{"formula": "tetragonal CuIn₂AsS₂", "sg": "I4̄m2, tetragonal", "case": "Nᵢ", "xc": "r2SCAN, against HSE06's band edges", "donor ionisation energy (EC − ED) [eV]": 0.34, "min(ET − EV, EC − ET) for the deepest defect level [eV]": 0.30}
{"formula": "monoclinic Ba₂PrRuO₆", "sg": "C2/m, monoclinic", "xc": "r2SCAN+rVV10", "electron effective mass [m_0]": 0.87}
{"formula": "cubic Ti₄CN₃", "sg": "Pm3̄m, cubic", "case": "V_Ti×, in the titanium-rich limit", "xc": "r²SCAN", "defect formation energy [eV]": 3.35}
{"formula": "cubic Ni₃In", "sg": "Pm3̄m, cubic", "xc": "r²SCAN", "V/N [A^3/atom]": 12.7}
{"formula": "monoclinic Tb₂NiIr", "sg": "P2₁/m, monoclinic", "xc": "r²SCAN", "remark": "4f levels left out", "theoretical band-gap energy [eV]": 0.00}
{"formula": "tetragonal Hg₃BeTe₄(001) surface", "sg": "I4̄2m, tetragonal", "xc": "r2SCAN+rVV10", "surface energy σ [J/m2]": 0.30}
{"formula": "monoclinic Cu₂ZnSiTeSe₃", "sg": "Cm, monoclinic", "xc": "r2SCAN+rVV10", "V/N [A^3/atom]": 22.1}
{"formula": "orthorhombic SrSn", "sg": "Cmcm, orthorhombic", "xc": "r²SCAN", "V/N [A^3/atom]": 34.9, "lab value": "volume = 34.25 Å³/atom (diffraction)"}
{"formula": "HfTi2O6", "sg": "Pbcn", "case": "neutral O vacancy, O-rich", "xc": "r²SCAN", "defect formation energy [eV]": 5.77}
{"formula": "monoclinic V₃Ni₄As₄", "sg": "Pm, monoclinic", "xc": "r²SCAN", "maximum local magnetic moment [Bohr magnetons]": 1.73, "saturation magnetization [T]": 0.12, "magnitude of the spin polarization at the Fermi level [%]": 6, "energy of the lowest non-ferromagnetic order relative to the ferromagnetic state [meV per magnetic atom]": -28}
{"formula": "orthorhombic TaFeSi", "sg": "Pnma, orthorhombic", "case": "NSP calculation", "xc": "r²SCAN", "shear modulus G [GPa]": 139, "tensile modulus [GPa]": 352}
{"formula": "rhombohedral Bi₃ScO₆", "sg": "R3̄, rhombohedral", "case": "Mgᵢ", "xc": "r2SCAN, against HSE06's band edges", "donor ionisation energy (EC − ED) [eV]": 1.04, "min(ET − EV, EC − ET) for the deepest defect level [eV]": 1.04}